Calculated properties

Pb₂CGe (R3m)
functional: DFT (LDA)
DOS near EF (about ±0.2 eV): 0.386 states/eV per atom
average electron speed at the Fermi level: 9.026 10⁵ m/s

CoCuGe₂ (Pmn2₁)
functional: PET-OMat-S (machine-learned potential)
G_VRH: 38.78 GPa
Young's modulus (Voigt–Reuss–Hill average): 105.0 GPa

(100)-oriented ordered ZnSe₀.₈Te₀.₂ surface (I4̄m2), slab thickness = 4.1 Å
functional: HSEsol
CBM depth below vacuum: 2.99 eV

beta-indium monoselenide, two-dimensional (2D) nanosheet, 3 ML
functional: PET-OMat-S+D3(BJ) (machine-learned potential)
cleavage energy: 0.31 J/m^2

(010)-oriented MgCd₂SeTe₂ surface (Cm), slab thickness = 9.0 Å
functional: LAK
remark: doubtful: it includes the strain energy of another functional's geometry
surface energy: 0.34 J/m^2

(001)-oriented ordered Hf₀.₅Ti₀.₅O₂ surface (P2/c), slab thickness = 10.1 Å
functional: DFT-PBEsol
⟨dNN⟩: 1.940 angstrom
film thickness (nucleus to nucleus): 8.526 angstrom
smallest interatomic separation: 1.884 angstrom

WC-type NbN (P-6m2), (11-20) surface, 14.6 Å film
functional: DFT (LDA)
computed VBM–CBM gap: 0.00 eV
measured: bulk NbN (Fm-3m): band gap 0 eV (a metal, no gap)

MgScSe₂I (I4̄m2)
functional: DFT-PBEsol
mean atomic volume: 28.9 Å³ per atom

TiOBr (Pmmn)
functional: r2SCAN+rVV10
unit-cell edge length a: 3.363 angstrom
cell length b: 4.005 angstrom
lattice parameter c: 7.958 angstrom
measured: a = 3.485 Å (short in-plane axis, on the paper's own axes)

(112̄0)-oriented SrAlSnH surface (P3m1), slab thickness = 6.7 Å
functional: DFT-PBEsol
VBM depth below vacuum: 3.73 eV

willemite-II silicon nitride (I4̄3d), Al_Si, site fraction 1/24
functional: r2SCAN+D3(BJ)
M_tot per cell: 1 μB
max. atomic spin moment ms: 0.058 μB

(101̄0)-oriented Pd₆GeSi₂ surface (P6̄2m), slab thickness = 11.3 Å
functional: optB88-vdW
remark: doubtful: it includes the strain energy of another functional's geometry
surface energy: 1.61 J/m^2